DFT results

KNa2TlBrCl3 (space group Pm), -3% biaxial strain in the (001) plane / SevenNet-0 (machine-learned potential) / energy relative to the unstrained structure 4.670 meV atom⁻¹ / mean in-plane normal stress in the tension-positive convention -0.878 GPa
HfTe2 (space group P63mc) / LDA / softest optical mode frequency at q = 0 (negative if unstable) 19.31 cm^-1
beta-mercury sulfide, sheared by +1.2% between the [110] and [001] axes / revPBE0 / theoretical energy gap 1.13 eV [measured: HgS (F-43m): optical gap = 0.54 eV (film, absorption edge from transmission and reflection)]
MnP$_2$ (manganese diphosphide) (space group #191) / r²SCAN+rVV10 (remark: not the ground state) / V/N 14.7 Å^3/atom
NbTiCN (space group #160) / TM / formation energy -1.19 eV/atom
Si7C (space group Pmm2), +2.4% uniaxial strain along [010] / LDA / V/N 17.0 Å^3/atom
B$_5$PAs$_3$Sb (space group #160) / r²SCAN+D3(BJ)-ATM / theoretical energy gap 0.62 eV
Sr5MgS6 (space group C2/m), -2.4% uniaxial strain along [010] / LDA / theoretical energy gap 2.22 eV
α-VIr, uniaxial strain ∥ [100]: -1.5%, transverse dimensions constant / HSEsol / theoretical energy gap 0.00 eV
MgSc2HfO6 (space group R3) / LDA / conduction-band effective mass 2.10 m_e
MgPb$_2$SnSe$_2$S$_2$ (space group #10) / r2SCAN / average distance from S to its 6 nearest neighbors 2.943 Å / average distance from Se to its 6 nearest neighbors 2.943 Å
Ag$_2$Sn (space group #63) / PBEsol (remark: doubtful: it relaxed to a cell whose proportions differ from the given one's by over 8%) / theoretical energy gap 0.00 eV
Ga$_4$NP$_2$As (space group #25) / PBEsol / formation energy -0.26 eV/atom
HfSe$_2$ (hafnium diselenide) (space group #166), under an applied pressure of 2 GPa / sX-LDA / theoretical energy gap 0.39 eV [measured: HfSe2 (P-3m1) at ambient pressure: band gap = 1.1 eV]
GdAlO3 (space group R-3c) / r2SCAN / maximum atom-resolved spin moment 6.929 μ_B [measured: GdAlO3 (Pnma): ordered moment = 6.1 μB (for Gd, below 0.83 of the Néel temperature, neutron diffraction)]
Rh$_3$Sn (space group #221) / rSCAN / average DOS within approximately ±0.2 eV of the Fermi level 0.936 states/eV per atom / average band velocity magnitude at E$_F$ 3.520 10⁵ m/s / relative total energy (P63/mmc phase taken as zero) 21.16 meV atom⁻¹